Calculated properties

crystal  space group  functional  average volume per atom [Å³/atom]  experimental value
cubic Ta$_3$NbNi$_{16}$Al$_4$  P$\bar{4}$3m, No. 215  r²SCAN  12.1  -
Ba3Si2GeO9  R-3m  SCAN+rVV10  12.1  -
rhombohedral MgYRh$_4$Sb$_2$  R$\bar{3}$m, No. 166  MACE-MPA-0 (machine-learned potential)  17.6  -
Nb3FeCu  Fmmm  PBEsol  15.5  -
hexagonal perovskite rubidium cobalt trichloride  P6$_3$/mmc, No. 194  HSE06  26.6  -
cubic Ti$_2$MoCu  Fm$\bar{3}$m, No. 225  EAM (force field)  15.9  -
cubic Ti$_6$AlSnC$_2$  Fm$\bar{3}$m, No. 225  MACE-MPA-0 (machine-learned potential)  14.7  -
rhombohedral Ag$_3$VS$_3$Se  R3m, No. 160  LDA  24.3  -
ordered K₀.₅Rb₁.₅GeI₄  #38  r²SCAN  44.9  -
Ga5P2As3  Imm2  GFN1-xTB (tight binding)  23.3  -
rhombohedral Ti$_2$SiN  R$\bar{3}$m, No. 166  r2SCAN+rVV10  12.4  -
HfTi4MoSi4  P4/m  PET-OMat-S (machine-learned potential)  15.5  -
tetragonal Lu$_2$Ni$_2$In  P4/mbm, No. 127  r²SCAN  18.6  -
trigonal Fr$_3$HF$_2$  P$\bar{3}$m1, No. 164  PET-MAD-S 1.6 (machine-learned potential)  30.5  -
rock-salt NaCl  Fm-3m  PET-OMAD-S (machine-learned potential)  22.1  volume 22.42 Å³/atom (295 K, diffraction)
orthorhombic Mg$_2$Cd$_4$Y$_3$Ag$_3$  Imm2, No. 44  OFR2  21.0  -
monoclinic Zn$_3$SnSi$_2$O$_9$  C2, No. 5  SevenNet-0+D3(BJ) (machine-learned potential)  14.3  -
monoclinic YScTa$_2$N$_4$O$_2$  Cm, No. 8  PBEsol  11.9  -
CsCl-type GdAl  -  MACE-MPA-0 (machine-learned potential)  24.3  -
orthorhombic Cs$_2$MgBrCl$_3$  Immm, No. 71  revPBE0  35.4  -
orthorhombic Ti$_4$Pd$_3$Pt  Fmm2, No. 42  PET-OMAD-S (machine-learned potential)  15.0  -
trigonal PtSnMoS$_6$  P312, No. 149  r2SCAN+rVV10  21.0  -
orthorhombic WMo$_2$Ge$_6$  Immm, No. 71  PBEsol  14.9  -
monoclinic GaAlSSe$_2$  Cc, No. 9  r²SCAN  24.2  -